Simulation summary

| Formula | Symmetry | System | Theory | Result | experiment |
|---|---|---|---|---|---|
| β-Cu₂BaS₂ (1 1 0) | - | - | r²SCAN | γ_surf 0.51 J/m2 | - |
| monoclinic CaTl₂O₂ | Cm | without spin polarization | r²SCAN | formation energy per atom -1.55 eV atom⁻¹ | - |
| FrRbKAs | F-43m | - | r²SCAN | B_0 15 GPa | - |
| CaTiVCoCu | P4/nmm | - | r²SCAN | formation energy per atom 0.03 eV atom⁻¹ | - |
| tetragonal WSnO₅ | P4/nmm | - | r2SCAN+rVV10 | net magnetization 0.00 μB/atom | - |
| triclinic Sn₃In₂Si₂ | P1̄ | - | r²SCAN | volume per atom 27.7 Å³ per atom | - |
| tetragonal Ga₄CuCo₂ (1 1 0) | P4/mmm | - | r²SCAN | γ_surf 1.28 J/m2 | - |
| triclinic V₂NbO₆ | P1 | - | r2SCAN+U | mass density 4.69 g/cm^3; energy above the convex hull of competing phases 69 meV per atom | - |
| orthorhombic Fe₄Tm₃Ge₄ | Immm | - | r²SCAN | volume per atom 17.1 Å³ per atom | - |
| monoclinic vanadium pentoxide (V₂O₅) | P2₁/c | - | r²SCAN | mass density 3.22 g/cm^3; energy above the convex hull of competing phases 15 meV per atom; crystal binding energy relative to isolated atoms 5.81 eV atom⁻¹ | V2O5 (Pmmn): density 3.357 g/cm³, cohesive energy 5.68 eV per atom (atomization enthalpy at 298 K, from measured heats, thermochemical cycle) |
| GaReI6 | P-1 | - | r2SCAN+rVV10 | mass density 5.08 g/cm^3; energy above the convex hull of competing phases 32 meV per atom; crystal binding energy relative to isolated atoms 2.74 eV atom⁻¹ | - |
| IrWO6 | R-3 | - | r²SCAN | calculated VBM–CBM gap 0.00 eV | - |
| SnSi | F-43m | - | r²SCAN | net magnetization 0.00 μB/atom | - |
| triclinic WRuO₅ | P1̄ | - | r2SCAN+rVV10 | largest site-resolved magnetic moment 0.98 μ_B; saturation magnetisation μ_0M_s 0.00 T; absolute value of the spin polarization at E_F 0.00 %; E(lowest non-FM order) − E(FM) -17 meV per magnetic atom | - |
| monoclinic MoW₂N₅ | Cm | - | r²SCAN | net magnetization 0.00 μB/atom | - |
| trigonal WCo₃N₅ | P3m1 | - | r²SCAN | largest site-resolved magnetic moment 1.33 μ_B; saturation magnetisation μ_0M_s 0.00 T; absolute value of the spin polarization at E_F 0.00 %; E(lowest non-FM order) − E(FM) -10 meV per magnetic atom | - |
| triclinic zinc pyrovanadate (Zn₂V₂O₇) | P1̄ | - | r²SCAN | volume per atom 11.7 Å³ per atom | Zn2V2O7 (C2/m): volume 12.71 Å³/atom (diffraction) |
| Nb2Ni3P4 | P21/m | - | r2SCAN+rVV10 | volume per atom 13.8 Å³ per atom | - |
| monoclinic NiMg₂LiO₄ | C2/m | - | r2SCAN+U | volume per atom 8.8 Å³ per atom | - |
| monoclinic ScMgSbO₅ | P2₁/c | - | r2SCAN+rVV10 | mass density 5.15 g/cm^3; energy above the convex hull of competing phases 46 meV per atom; crystal binding energy relative to isolated atoms 5.58 eV atom⁻¹ | - |
| Ca2FeRh4B4 | Fmmm | - | r²SCAN | B_0 156 GPa | - |
| CuAg2P | P63cm | - | r2SCAN+rVV10 | mass density 8.23 g/cm^3; energy above the convex hull of competing phases 179 meV per atom; crystal binding energy relative to isolated atoms 3.40 eV atom⁻¹; electronic DOS g(E_F) 0.19 per eV per atom | - |
| tetragonal BaNaPoBr | P4/nmm | - | r²SCAN | B_0 22 GPa | - |
| Cu5GaO4 | P-3m1 | - | HSE06 | calculated lowest direct bandgap 1.41 eV; mass density 5.95 g/cm^3 | - |
| tetragonal Ga₃Cr₂Si | P4/mmm | - | r²SCAN | largest site-resolved magnetic moment 2.59 μ_B; saturation magnetisation μ_0M_s 0.00 T; absolute value of the spin polarization at E_F 0.00 %; E(lowest non-FM order) − E(FM) -35 meV per magnetic atom | - |
| Si3B22C4 | Cm | - | HSE06 | calculated lowest direct bandgap 2.86 eV | - |
| trigonal CuSi₂ | P3̄m1 | - | r²SCAN | net magnetization 0.00 μB/atom | - |
| triclinic WAu₂SiTe₅ | P1̄ | - | r2SCAN+rVV10 | mass density 8.31 g/cm^3; energy above the convex hull of competing phases 98 meV per atom; electronic DOS g(E_F) 0.20 per eV per atom | - |
| orthorhombic LiCs₃Ge₄ | Pnma | - | HSE06 | calculated lowest direct bandgap 1.62 eV; calculated E_g^SOC 1.62 eV | - |
| monoclinic FeCaLiN₂ | P2₁/c | - | r²SCAN | mass density 3.79 g/cm^3; crystal binding energy relative to isolated atoms 4.33 eV atom⁻¹ | - |
| orthorhombic Cu₂La₂O₅ | Pbam | - | r2SCAN linear response, Monte Carlo | T_N (linear response) 245 K | Néel temperature 120 K (by NMR and muon spin relaxation) |
| Ba2Ge | P4/nmm | - | r²SCAN | B_0 21 GPa | - |